formula	space group	experiment	functional	remark	result
cubic TmPt4Hg	F-43m, No. 216	-	DFT-r2SCAN	4f moments left out	total magnetic moment per atom 0.00 μB per atom
Cs2CaMgF6	P63/mmc	-	r2SCAN0	-	calculated energy band gap 10.51 eV
CsBiHf2O6	Pmn21	-	DFT-r2SCAN	-	calculated density 8.69 g/cm^3; cohesive energy (E_coh) 6.05 eV atom⁻¹
hexagonal LaZn3N3	P6_3/m, No. 176	-	DFT-HSE06	-	volume per atom 14.8 Å^3/atom
orthorhombic Cs2CoF5	Fmm2, No. 42	-	DFT-r2SCAN	-	max. atomic moment 2.95 Bohr magnetons; magnetisation μ0M 0.24 T; energetic preference for ferromagnetism over the lowest-lying alternative ordering 0.0 meV per magnetic atom
Bi3O4Cl	P4/mmm	-	r2SCAN+rVV10	-	heat of formation -1.42 eV atom⁻¹
trigonal KMnVO4	P321, No. 150	KMnVO4 (P21/c): volume 14.10 Å³/atom (293 K, diffraction)	DFT-PBEsol	-	volume per atom 15.8 Å^3/atom
monoclinic Mo3O3Cl11	Cm, No. 8	-	r2SCAN+U+rVV10	-	calculated density 2.88 g/cm^3; formation energy ΔEcp relative to the most competing phases 43 meV/atom
trigonal Gd2CF2	P-3m1, No. 164	-	r2SCAN+rVV10	-	calculated density 7.93 g/cm^3; formation energy ΔEcp relative to the most competing phases -74 meV/atom; cohesive energy (E_coh) 6.24 eV atom⁻¹
cubic PmRh6BBi	F-43m, No. 216	-	DFT-r2SCAN	4f levels left out	calculated energy band gap 0.00 eV
monoclinic Cs3CoFeO5	Pc, No. 7	-	r2SCAN+rVV10	-	heat of formation -1.61 eV atom⁻¹
orthorhombic CsAuO	Pnma, No. 62	-	r2SCAN+rVV10	-	G-modulus 6 GPa; Young's modulus E 16 GPa